Computed values

SnMgNa₂ (P6₃/mmc, No. 194) / r²SCAN+rVV10 / shear modulus of elasticity 22 GPa / E 51 GPa
C49 zirconium disilicide / r²SCAN / shear modulus of elasticity 101 GPa / E 241 GPa; vs measured: Young's modulus 234.8 GPa (orthorhombic)
TaNb3C4 (Cmmm) / r²SCAN / shear modulus of elasticity 219 GPa / E 535 GPa
CaHg3BrF (P4/nmm) / r²SCAN / shear modulus of elasticity 10 GPa / E 24 GPa
ZrSi (I41/amd) / r²SCAN / shear modulus of elasticity 96 GPa / E 238 GPa
SnScS₂ (R3̄m, No. 166) / r²SCAN+rVV10 / shear modulus of elasticity 22 GPa / E 60 GPa
Mg₂NaK₃Si₂O₈ (Pc, No. 7) / r²SCAN+rVV10 / shear modulus of elasticity 36 GPa / E 92 GPa
BaCeN2 (R-3m) / r²SCAN / shear modulus of elasticity 47 GPa / E 123 GPa
SiC₃ (P6₃mc, No. 186) / r²SCAN / shear modulus of elasticity 73 GPa / E 190 GPa
tin dioxide (Pnma, No. 62) / r²SCAN / shear modulus of elasticity 53 GPa / E 130 GPa; vs measured: SnO2 (P42/mnm): Young's modulus 262 GPa (single crystal, Voigt-Reuss-Hill average of ultrasonic elastic constants); SnO2 (cassiterite (rutile structure), P42/mnm): shear modulus 101.8 GPa (298 K, isotropic average)
Ga₈Co₅ (P4/mmm, No. 123) / r²SCAN / shear modulus of elasticity 76 GPa / E 190 GPa
Be₃Cu₂O₄ (R3̄m, No. 166) / r²SCAN+U / shear modulus of elasticity 70 GPa / E 181 GPa